DFT results

SnZnO<sub>2</sub> in No. 186 was studied in r2SCAN+rVV10, where its volume equals 15.1 Å³/atom. Within DFT-HSE06, AuSn<sub>2</sub>Sb in No. 166 (+2% isotropic strain within the (0001) plane) is found to have a volume of 26.0 Å³/atom. BaLa<sub>2</sub>HfO<sub>6</sub> in No. 146 was studied in OFR2, where its volume equals 16.5 Å³/atom. Au<sub>2</sub>Al in No. 194 was studied in MS-B86bl, where its volume equals 17.2 Å³/atom. Within r2SCAN+D3(BJ)-ATM+SOC, TiNb2Sb in P42/mmc is found to have a volume of 18.0 Å³/atom. Al<sub>3</sub>Ga<sub>2</sub>Sb<sub>2</sub>As<sub>3</sub> in No. 8 (+1% isotropic strain within the (001) plane) was studied in DFT-r2SCAN, where its volume equals 25.5 Å³/atom. Within DFT-HSE06, B19 TiPd is found to have a volume of 15.4 Å³/atom. In experiments on TiPd (Pm-3m), the volume is 16.08 Å³/atom (diffraction). Ir<sub>2</sub>RhNi in No. 119 was studied in DFT-r2SCAN, where its volume equals 13.2 Å³/atom. Within DFT-r2SCAN, Rb<sub>2</sub>CuAuC<sub>4</sub> in No. 47 is found to have a volume of 25.8 Å³/atom. Ta<sub>8</sub>In in No. 139 was studied in MS0, where its volume equals 17.9 Å³/atom. Sc<sub>4</sub>Se<sub>3</sub>SCl<sub>4</sub> in No. 42 (+1% isotropic strain within the (001) plane) was studied in DFT (LDA), where its volume equals 23.0 Å³/atom. Within MS0, Sc<sub>2</sub>InN<sub>3</sub> in No. 71 is found to have a volume of 11.9 Å³/atom. Hg<sub>3</sub>Zn<sub>3</sub>S<sub>2</sub>Te<sub>4</sub> in No. 156 was studied in DFT-PBEsol, where its volume equals 28.1 Å³/atom. YAuTe<sub>2</sub> in No. 166 was studied in rev-vdW-DF2, where its volume equals 36.6 Å³/atom. Pb<sub>5</sub>Se<sub>3</sub>Te<sub>2</sub> in No. 71 was studied in WC, where its volume equals 30.9 Å³/atom. Zr<sub>2</sub>NiAs<sub>4</sub> in No. 115 was studied in OFR2, where its volume equals 17.7 Å³/atom. SnSi<sub>4</sub>C in No. 44 (under 4 GPa) was studied in r2SCAN+SOC, where its volume equals 17.9 Å³/atom. Hf2TiZr6Ag3 in Cmmm was studied in DFT-PBEsol, where its volume equals 20.2 Å³/atom. ScPt<sub>5</sub>P in No. 123 was studied in optB88-vdW, where its volume equals 16.0 Å³/atom. Sn<sub>3</sub>Ge<sub>4</sub>C in No. 156 (under 1.5 GPa) was studied in HISS, where its volume equals 23.0 Å³/atom. LaSrMgIn in No. 216 was studied in PET-OMat-S (machine-learned potential), where its volume equals 32.6 Å³/atom. Ag<sub>4</sub>SiGeS<sub>6</sub> in No. 8 was studied in PET-MAD-S 1.6 (machine-learned potential), where its volume equals 21.7 Å³/atom. Within PET-OMat-S (machine-learned potential), Hg<sub>5</sub>Se<sub>4</sub>Te in No. 160 is found to have a volume of 32.0 Å³/atom. B<sub>4</sub>AlSb<sub>3</sub>As<sub>2</sub> in No. 44 (uniaxial strain ε = +2.25% along [001]) was studied in DFT-PBEsol, where its volume equals 17.8 Å³/atom.